DFT (PBEsol) gives L10 CoPt (space group P4/mmm, tetragonal) (in the ferromagnetic phase) a magnetic moment per atom of 1.1 μB per atom. Experimentally, CoPt (P4/mmm) has a net moment of 1.2 μB/atom.

DFT (LDA) gives Sr2TiFeO6 (space group Fm-3m) (on the lattice of Sr2HfFeO6) a magnetic moment per atom of 0.4 μB per atom.

DFT (PBE) gives Al$_2$CoCu (space group R3m, rhombohedral) (biaxial ε$_∥$ = +1%, (10$\bar{1}$0) plane) a magnetic moment per atom of 0.3 μB per atom.

r²SCAN+rVV10 predicts that MnPTe3 (space group C2/m) has a magnetic moment per atom of 0.0 μB per atom.